crystal; symmetry; system; theory; remark; result; observed
Nb7Au; Im-3m; -; PBEsol; -; "density 10.19 g/cm³; mean distance to the nearest neighbour 2.819 Å; lattice constant a 6.511 Å; mean distance from Nb to its 8 nearest neighbours 2.819 Å; mean distance from Au to its 8 nearest neighbours 2.819 Å"; -
Ag; Fm-3m; -1.5% biaxial strain in the (001) plane; PBEsol; doubtful: the k-mesh, or the interpolation on it, may be too coarse; "density 10.84 g/cm³; mean distance to the nearest neighbour 2.823 Å; shortest distance from Ag to its first shell of neighbours 2.823 Å; strain normal to the (001) plane 2.368 %"; unstrained Ag (Fm-3m): density = 10.5 g/cm³ (bulk)
TaAs; P-62m; -; r²SCAN; -; "density 10.68 g/cm³; mean distance to the nearest neighbour 2.521 Å; lattice constant a 6.465 Å; lattice constant c 3.298 Å; mean distance from the As site to its 5 nearest neighbours 2.577 Å"; -
L12 Co3Ta; -; -; PBEsol; -; "density 12.87 g/cm³; mean distance to the nearest neighbour 2.537 Å; lattice constant a 3.587 Å; mean distance from the Co site to its 12 nearest neighbours 2.537 Å"; density = 12.25 g/cm³ (α, Cu3Au type, X-ray density, metastable phase, X-ray diffraction), a = 3.647 Å (295 K)
tetragonal CoRuSi2; P4/mmm; -; PBEsol; -; "density 7.860 g/cm³; mean distance to the nearest neighbour 2.434 Å; lattice constant a 2.875 Å; lattice constant c 5.525 Å; mean distance from the Si site to its 14 nearest neighbours 2.621 Å"; -
blue gold (In2Au); -; +1.6% isotropic strain within the (001) plane; PBEsol; -; "density 9.983 g/cm³; mean distance to the nearest neighbour 2.847 Å; shortest distance from Au to its first shell of neighbours 2.847 Å; longest distance from Au to its first shell of neighbours 2.847 Å; strain normal to the (001) plane -1.891 %"; unstrained In2Au (Fm-3m): density = 10.3 g/cm³
face-centered cubic Au; -; -1% isotropic strain within the (001) plane; PBEsol; -; "density 19.27 g/cm³; mean distance to the nearest neighbour 2.858 Å; shortest distance from Au to its first shell of neighbours 2.858 Å; longest distance from Au to its first shell of neighbours 2.899 Å; strain normal to the (001) plane 1.825 %"; unstrained Au (Fm-3m): density = 19280 kg/m³, or 19.28 g/cm³ (bulk)
cubic Ag2Na; Fd-3m; +1.5% isotropic strain within the (001) plane; PBEsol; -; "density 6.460 g/cm³; mean distance to the nearest neighbour 2.925 Å; shortest distance from Na to its first shell of neighbours 3.223 Å; longest distance from Na to its first shell of neighbours 3.417 Å; strain normal to the (001) plane -1.543 %"; -
zinc-blende GaSb; F-43m; -2.4% biaxial strain in the (001) plane; PBEsol; -; "density 5.730 g/cm³; mean distance to the nearest neighbour 2.623 Å; shortest distance from Sb to its first shell of neighbours 2.623 Å; longest distance from Sb to its first shell of neighbours 2.623 Å; strain normal to the (001) plane 2.076 %"; unstrained GaSb (cubic, F-43m): density = 5.61 g/cm³
rhombohedral Ni3Mg2N; R-3m; -; PBEsol; -; "density 5.802 g/cm³; mean distance to the nearest neighbour 2.305 Å; lattice constant a 4.822 Å; lattice constant c 10.18 Å; mean distance from the N site to its 6 nearest neighbours 2.194 Å"; -
monoclinic ordered Zn0.75Cd0.25Se; Cm; -; PBEsol; -; "density 5.446 g/cm³; mean distance to the nearest neighbour 2.465 Å; lattice constant a 15.07 Å; lattice constant b 4.052 Å; lattice constant c 7.039 Å; β of the conventional cell 117.7 °"; -
perovskite MgCNi3; -; -2.4% isotropic strain within the (001) plane; PBEsol; -; "density 6.787 g/cm³; mean distance to the nearest neighbour 2.009 Å; shortest distance from Mg to its first shell of neighbours 2.603 Å; longest distance from Mg to its first shell of neighbours 2.658 Å; strain normal to the (001) plane 1.646 %"; -
cubic LiI; -; -; PBEsol; -; "density 4.323 g/cm³; mean distance to the nearest neighbour 2.951 Å; lattice constant a 5.903 Å; mean distance from the Li site to its 6 nearest neighbours 2.951 Å"; density = 4.06 g/cm³ (B1), a = 6.01 Å (rock salt)
cubic ordered HgSe0.25S0.75; P-43m; -; PBEsol; -; "density 7.695 g/cm³; mean distance to the nearest neighbour 2.568 Å; lattice constant a 5.953 Å; mean distance from S to its 4 nearest neighbours 2.557 Å; mean distance from Se to its 4 nearest neighbours 2.641 Å"; -
rutile GeO2; -; -; PBEsol; -; "density 6.139 g/cm³; mean distance to the nearest neighbour 1.885 Å; lattice constant a 4.429 Å; lattice constant c 2.885 Å; mean distance from the Ge site to its 6 nearest neighbours 1.896 Å"; density = 6.279 g/cm³ (rutile structure, 298 K), a = 4.395, c = 2.86 Å (X-ray diffraction)
cubic perovskite CsCdBr3; Pm-3m; -; r²SCAN; -; "density 4.713 g/cm³; mean distance to the nearest neighbour 3.004 Å; lattice constant a 5.549 Å; mean distance from the Br site to its 2 nearest neighbours 2.775 Å"; "a = 5.33 Å (diffraction); CsCdBr3 (hexagonal, P63/mmc): density = 4.77 g/cm³"
3C-SiC; F-43m; +3% isotropic strain within the (110) plane; PBEsol; -; "density 3.061 g/cm³; mean distance to the nearest neighbour 1.903 Å; shortest distance from Si to its first shell of neighbours 1.903 Å; longest distance from Si to its first shell of neighbours 1.935 Å; strain normal to the (110) plane -0.776 %"; unstrained SiC (β, cubic, F-43m): density = 3.21 g/cm³ (theoretical)
cubic TaTl3Se4; I-43m; -; r²SCAN; -; "density 7.268 g/cm³; mean distance to the nearest neighbour 2.723 Å; lattice constant a 7.975 Å; mean distance from the Se site to its first shell of neighbours 2.403 Å"; -
tetragonal ordered Cd0.5Zn0.5Te; P-4m2; -; PBEsol; -; "density 5.803 g/cm³; mean distance to the nearest neighbour 2.685 Å; lattice constant a 4.428 Å; lattice constant c 6.319 Å; mean distance from the Cd site to its 4 nearest neighbours 2.796 Å"; -
tetragonal NaHF2; I4/mcm; -; PBEsol; -; "density 2.600 g/cm³; mean distance to the nearest neighbour 1.472 Å; lattice constant a 5.193 Å; lattice constant c 5.873 Å; mean distance from the Na site to its 8 nearest neighbours 2.450 Å"; NaHF2 (R-3m): density = 2.14 g/cm³
tetragonal SnH2; I4/mmm; -; PBEsol; -; "density 5.535 g/cm³; mean distance to the nearest neighbour 2.274 Å; lattice constant a 3.730 Å; lattice constant c 5.206 Å; mean distance from the Sn site to its 8 nearest neighbours 2.274 Å"; -
TaZrC2; P-6m2; -; PBEsol; -; "density 10.09 g/cm³; mean distance to the nearest neighbour 2.284 Å; lattice constant a 3.121 Å; lattice constant c 5.781 Å; mean distance from the Zr site to its 6 nearest neighbours 2.365 Å"; -
monoclinic ordered Ba0.5Sr0.5Mg2Sb2; C2/m; -; PBEsol; -; "density 4.375 g/cm³; mean distance to the nearest neighbour 2.976 Å; lattice constant a 17.82 Å; lattice constant b 4.739 Å; lattice constant c 8.186 Å; β of the conventional cell 117.3 °"; -
cubic Cu3Pt; Pm-3m; -; PBEsol; -; "density 12.96 g/cm³; mean distance to the nearest neighbour 2.595 Å; lattice constant a 3.670 Å; mean distance from the Pt site to its 12 nearest neighbours 2.595 Å"; a = 3.68 Å (cP4)